Simulation summary

formula	symmetry	case	measured	method	remark	volume [Å³ per atom]
soda niter (NNaO3)	-	-	volume = 12.69 Å³/atom (diffraction)	PET-OMAD-S (machine-learned potential)	-	12.5
Nb2W3C2N3	P-6m2	+2% biaxial strain in the (0001) plane	-	r²SCAN	-	11.0
CCrNTi	No. 123	-3% uniaxial strain along [100]	-	LDA	not the ground state	8.6
NaSn2As2	R-3m	-	volume = 25.55 Å³/atom (diffraction)	PET-MAD-S 1.6 (machine-learned potential)	-	25.6
Fe2CoCu	P2/m	+1.2% biaxial strain in the (001) plane	-	EAM (force field)	-	11.8
Cl2Se3	No. 14	-1.2% uniaxial strain along [100]	-	LDA	-	23.3
C4Ge3HfSi6	No. 160	-	-	GFN1-xTB (tight binding)	-	15.9
Cu	No. 227	-	Cu (Fm-3m): volume = 11.81 Å³/atom (diffraction)	WC	-	12.0
HfO8V2Zr	No. 89	-	-	PBEsol	-	10.2
delafossite CuTaN2	R-3m	+2.4% biaxial strain in the (0001) plane	unstrained CuTaN2 (R-3m): volume = 12.38 Å³/atom (293 K, diffraction)	PBEsol	-	12.7
Al4GaSb5	No. 160	+1.5% biaxial strain in the (0001) plane	-	PET-OMAD-S (machine-learned potential)	-	29.7
BiO6Sn2Ta	No. 25	-	-	rev-vdW-DF2	-	16.6
NbO6Sn2Ti	No. 107	+3% biaxial strain in the (001) plane	-	PBEsol	-	13.0
NbO5Ta	No. 6	-0.75% uniaxial strain along [001]	-	PBE	-	14.1
O8Si3Sn	No. 65	Cmm2 order	-	PBEsol	-	8.9
GeSe	No. 186	-	GeSe (Pnma): volume = 22.91 Å³/atom (diffraction)	LDA	-	26.5
α-Sn	No. 227	at 2 GPa	Sn (Fd-3m) at ambient pressure: volume = 34.19 Å³/atom (diffraction)	GFN1-xTB (tight binding)	-	33.4
CGe4Si3Sn2	No. 156	at 8 GPa	-	GFN1-xTB (tight binding)	-	20.4
BrClCs2	No. 123	+3% biaxial strain in the (001) plane	-	PBEsol+D3(BJ)	-	35.4
tetragonal ClLaO	-	-3% biaxial strain in the (001) plane	unstrained ClLaO (P4/nmm): volume = 19.47 Å³/atom (293 K, diffraction)	PBEsol	-	18.5
CdSeTe3Zn3	No. 156	at 1.5 GPa	-	PBEsol	-	27.2
SSeW	No. 187	-2% biaxial strain in the (0001) plane	-	SevenNet-0+D3(BJ) (machine-learned potential)	-	18.3
MgMnTe2	P-4m2	-	-	PBE	-	32.6
Sr3HfTi2O9	P-3m1	-1.5% biaxial strain in the (0001) plane	-	PBEsol	-	12.2